{"formula": "Zr2Sn2C", "sg": "R-3m", "xc": "r2SCAN", "calculated band-gap energy [eV]": 0.00}
{"formula": "(110) GaP in contact with Au", "xc": "Our DFT code (r2SCAN)", "n-type Schottky barrier height [eV]": 1.41, "experiment": "Au on GaP: Schottky barrier for electrons = 1.3 eV (300 K, n-type, highest reported value)"}
{"formula": "CsCl-type YZn", "xc": "r2SCAN+rVV10, with faces that PET-OMat relaxed and DFT didn't", "formation energy ΔE_f of a 5 nm nanocrystal, based on slabs optimized with a machine-learning force field alone [eV atom⁻¹]": -0.220}
{"formula": "rhombohedral ZnNiF6", "sg": "R-3", "xc": "r2SCAN's harmonic phonons, and in part a learned potential's expansion of a structure that it relaxed and DFT didn't", "band gap shift due to zero-point motion, with phonons from r2SCAN [meV]": -459, "band gap renormalization at 300 K relative to the static lattice (r2SCAN phonons) [meV]": -616, "band gap temperature coefficient near 300 K (r2SCAN phonons) [meV/K]": -0.947}
{"formula": "tetragonal PaAl4", "sg": "I4/mmm", "case": "H interstitial", "xc": "r2SCAN", "binding energy for single-H insertion [eV]": 0.02, "volume occupied by a single inserted H atom [Å³]": 2.7, "change in the cell's net magnetic moment due to a single hydrogen interstitial [μ_B]": 0.00}
{"formula": "monoclinic Hg2PCl2", "sg": "C2/m", "xc": "HSE06", "calculated band-gap energy [eV]": 2.56}
{"formula": "Sr in 10 nm of Ga18In18N36", "xc": "VASP (PBE+U)", "E_t − E_v [eV]": 0.7751, "electron capture barrier [eV]": 0.103, "log10 of the Shockley–Read–Hall lifetime [s]": -8.89, "IQE (1000 A/cm²) [%]": 7.46}
{"formula": "KZnP", "sg": "P63/mmc", "xc": "r2SCAN", "formation energy [eV atom⁻¹]": -0.59}
{"formula": "orthorhombic Ba2CuO3", "sg": "Immm", "xc": "r2SCAN", "largest local moment [μ_B]": 0.41, "magnetisation μ_0M [T]": 0.00, "energy by which FM order is favored over the best competing order [meV per magnetic atom]": -50}
{"formula": "trigonal Ni3Sb2Se2", "sg": "P-3m1", "xc": "r2SCAN", "net magnetic moment μ [μB/atom]": 0.00}
{"formula": "tetragonal PrNiGe", "sg": "P4/nmm", "xc": "r2SCAN", "remark": "4f moments left out", "net magnetic moment μ [μB/atom]": 0.00}
{"formula": "⅔ CH3 + ⅓ SiH3 on Ge(111) at +0.5% strain", "xc": "PBEsol", "E_graft [eV per site]": 0.265}
{"formula": "gamma-GaSe", "sg": "R3m", "case": "(0001) surface", "xc": "r2SCAN+rVV10", "electron affinity (semilocal DFT) [eV]": 3.80, "semilocal ionisation potential IP = E_vac − E_V [eV]": 5.11, "experiment": "GaSe (phase not stated): electron affinity = 3.35 eV, ionisation energy = 5.4 eV"}
{"formula": "chromium(III) impurity in Rb2NaScCl6 at a pressure of 1 gigapascals", "xc": "embedded-cluster CASCI(3,5) on r2SCAN orbitals", "²E energy [eV]": 1.729, "E_abs(⁴A_2 → ⁴T_2) [eV]": 1.427, "luminescence photon energy ħω_em [eV]": 1.108}
{"formula": "ZnTe:Li ([Li] = 10^17.4 cm⁻³, growth temperature 420 °C, anion share 0.2)", "xc": "VASP (PBEsol with hybrid band edges)", "log₁₀ of the free-hole density n_h in cm⁻³": 14.62, "log10 of the number of compensating elementary charges per cm³": 17.08, "solute supersaturation Δμ [eV]": -0.205}
{"formula": "NbBrCl", "sg": "P-1", "xc": "HSE06+D3", "net magnetic moment μ [μB/atom]": 0.00}
{"formula": "In2PAs on −1.35%-strained Al3GaSb4 (cation first)", "xc": "PBEsol", "magnitude of the barrier-layer strain ε_b [%]": 1.35}
{"formula": "hexagonal RbBeBO3", "sg": "P-6", "xc": "r2SCAN", "formation energy [eV atom⁻¹]": -2.57}
{"formula": "tetragonal ThRu2SiP", "sg": "I4mm", "xc": "PBEsol", "volumetric mass density [g/cm³]": 9.96, "electronic density of states at the Fermi level N(E_F) [per eV per atom]": 0.51}
{"formula": "Si: the Si(001) surface with 3 Al and 1 O added, structure cd44dc", "xc": "Our DFT code (PBEsol)", "ΔE vs. initial structure [eV]": -0.80}
{"formula": "tetragonal Th3In2Po3", "sg": "P4/mmm", "xc": "r2SCAN", "calculated band-gap energy [eV]": 0.00}
{"formula": "tetragonal ThZnPN", "sg": "P4/nmm", "xc": "HSE06", "calculated E_g^dir [eV]": 1.03}
{"formula": "Cu2O, doped with 10^19.6 cm⁻³ Na, grown at 1100 °C with anion share 1 and 10^−0.5 bar of hydrogen, annealed at 550 °C", "xc": "VASP (PBEsol)", "remark": "hydrogen from H2 or its compound with the anion, whichever gives it the lower chemical potential", "E_A − E_V [eV]": 0.145}
{"formula": "GaSb with 40% AlSb, doped with 10^20.35 cm⁻³ Zn, grown at 695 °C with anion share 0.75 and 10^−4 bar of hydrogen, annealed at 350 °C", "xc": "HSE (33% exact exchange) defect energies in mass action", "log₁₀ of the free-hole density n_h in cm⁻³": 20.34, "log₁₀ of the solubility C_sol in cm⁻³": 20.39, "solute supersaturation Δμ [eV]": -0.0244}
{"formula": "TiTeSe", "sg": "P3m1", "xc": "rev-vdW-DF2", "average volume per atom [Å³ per atom]": 24.7}
{"formula": "monoclinic KNaZnO2", "sg": "C2/c", "xc": "HSE06", "calculated band-gap energy [eV]": 3.45}
{"formula": "cubic Ba2MnTeO6", "sg": "Fm-3m", "xc": "r2SCAN+U", "largest local moment [μ_B]": 4.22, "magnetisation μ_0M [T]": 0.00, "energy by which FM order is favored over the best competing order [meV per magnetic atom]": -31, "experiment": "ordered moment = 4.34 μB (for Mn, 2.1 K, neutron powder diffraction)"}
{"formula": "−1%-strained In4As3P", "xc": "PBEsol", "formation energy relative to the binaries [meV atom⁻¹]": 4.3}
{"formula": "4H-SiC, doped with 10^19.5 cm⁻³ Al, grown at 1800 °C with anion share 0.7", "xc": "Our DFT code (r2SCAN)", "log₁₀ of the free-hole density n_h in cm⁻³": 18.75, "E_A − E_V [eV]": 0.160, "log₁₀ of the solubility C_sol in cm⁻³": 20.24, "solute supersaturation Δμ [eV]": -0.615}
{"formula": "tetragonal BaPtCd", "sg": "P4/nmm", "xc": "r2SCAN", "net magnetic moment μ [μB/atom]": 0.00}
{"formula": "cubic Au2Bi(111) surface", "sg": "Fd-3m", "xc": "PBE", "remark": "perhaps lowered by a distortion", "γ_surf [J m⁻²]": 0.65}
{"formula": "marcasite-type RuP2", "sg": "Pnnm", "xc": "r2SCAN", "calculated band-gap energy [eV]": 0.62, "experiment": "optical gap = 0.8 eV (298 K)"}